Computed values

Task: estimate the r2SCAN result for Mo4C3 (P-6m2).
Answer: mean atomic volume 12 A^3/atom

Q: What does r2SCAN give for MnP-type VAs (Pnma) (spin-unpolarized)?
A: The mean atomic volume is 15 A^3/atom.

Q: What does r2SCAN give for minium (Pb<sub>3</sub>O<sub>4</sub>)?
A: The mean atomic volume is 19 A^3/atom.
As measured, it has a volume of 18.20 Å³/atom (293 K, diffraction).

Q: What does r2SCAN give for Li2AgB (P3m1)?
A: The mean atomic volume is 14 A^3/atom.